Computed values

* fluorite-type AuGa2, (111) surface plane, 10.5 Å film: DFT-PBEsol work function 4.32 eV
* trigonal CoNi2Si6 (P-3m1, No. 164), (10-10) surface plane, 6.6 Å film: DFT-PBEsol work function 4.88 eV
* fluorite-type PtAl2 (Fm-3m), (111) surface, 10.2 Å film: DFT-PBEsol work function 4.27 eV
* HfC, (001) film, about 9 Å thick: RPBE work function 3.54 eV
* tetragonal NbSiAs (P4/nmm, No. 129), (100) surface plane, 5.2 Å film: DFT-PBEsol work function 4.59 eV
* MoReS4 (Pm), sheet, 2 layers: PBE+D3(BJ) work function 4.39 eV
* FeSi-type OsSi, (001) surface plane, 9.6 Å film: DFT-PBEsol work function 4.97 eV
* TaN, (10-10) film, about 8 Å thick, with Nb for the outermost Ta: revPBE work function 3.52 eV
* FeOCl (Pmmn), sheet, 1 layer: rev-vdW-DF2 work function 6.58 eV
* rocksalt SiC, (001) surface plane, 4.1 Å film: DFT-r2SCAN work function 4.69 eV; vs experimental value: SiC (4H, P63mc): work function 4.5 eV
* tetragonal ZrSiTe (P4/nmm, No. 129), free-standing 2D crystal, 2 layers: r²SCAN+D3(BJ) (remark: doubtful) work function 4.84 eV
* ZrNi, slab model of the (010) surface, about 10 Å thick, with Ti for the outermost Zr: DFT-PBEsol work function 3.41 eV
* tetragonal Fe2Mn (I4/mmm, No. 139), (001) surface plane, 10.6 Å film: DFT-r2SCAN (remark: doubtful) work function 4.89 eV
* trigonal BGaAlSb3 (P3m1, No. 156), (11-20) surface plane, 6.2 Å film: DFT-PBEsol work function 4.46 eV
* monoclinic NbWSe4 (Cm, No. 8), free-standing 2D crystal, 1 layer: rev-vdW-DF2 work function 5.56 eV
* LiAl3, (100) film, about 10 Å thick, with In for the outermost Al: PW91 work function 4.09 eV
* orthorhombic TiPtSi2 (Pmn2_1, No. 31), (100) surface plane, 4.0 Å film: DFT-PBEsol work function 4.65 eV
* orthorhombic TiNbGe4 (F222, No. 22), (110) surface plane, 6.5 Å film: DFT-r2SCAN work function 4.51 eV
* monoclinic TaW6 (C2/m, No. 12), (001) surface plane, 21.0 Å film: DFT-PBEsol work function 4.15 eV
* orthorhombic Ti4CN (Cmmm, No. 65), (100) surface plane, 10.6 Å film: DFT-r2SCAN work function 3.63 eV
* PdNiGe2 (Pmc21), (010) surface, 12.0 Å film: DFT-PBEsol work function 4.36 eV
* cubic Ru (Fm-3m, No. 225), (111) surface plane, 8.8 Å film: DFT-r2SCAN work function 4.91 eV; vs experimental value: Ru (hcp, P63/mmc): work function 4.8 eV (polycrystal)
* rocksalt SnSe, (110) surface plane, 19.2 Å film: DFT-r2SCAN work function 4.17 eV; vs experimental value: SnSe (Pnma): work function 3.9 eV
* ε-Ag3Sn (Pmmn, No. 59), (100) surface plane, 9.5 Å film: vdW-DF-C09 work function 4.46 eV
* orthorhombic WVO4 (Cmmm, No. 65), (100) surface plane, 13.2 Å film: DFT-r2SCAN (remark: not the ground state) work function 4.72 eV
* monoclinic WMoSi4 (C2/m, No. 12), (100) surface plane, 7.8 Å film: optB88-vdW work function 4.60 eV
* TlPb (R-3m), (11-20) surface, 6.9 Å film: AM05 work function 3.52 eV
* L12 Au3Ni, (111) surface plane, 9.2 Å film: DFT-PBE work function 5.22 eV
* Co3Cu3Al2 (R-3m), (10-10) surface, 4.7 Å film: DFT-PBE work function 4.41 eV
* HfSi, slab model of the (100) surface, about 10 Å thick, with Zr for the outermost Hf: DFT-r2SCAN work function 2.54 eV
* NbMnGe4, (100) film, about 8 Å thick ({001} on the underlying tetragonal axes), with Si for the outermost Ge: DFT-r2SCAN (remark: doubtful) work function 4.61 eV
* tetragonal CsFe2As2 (I4/mmm, No. 139), (101) surface plane, 10.8 Å film: DFT-r2SCAN (remark: doubtful) work function 3.59 eV; vs experimental value: CsFe2As2 (122-type iron arsenide, I4/mmm): work function 1.3 eV ((001) face, photoemission spectroscopy)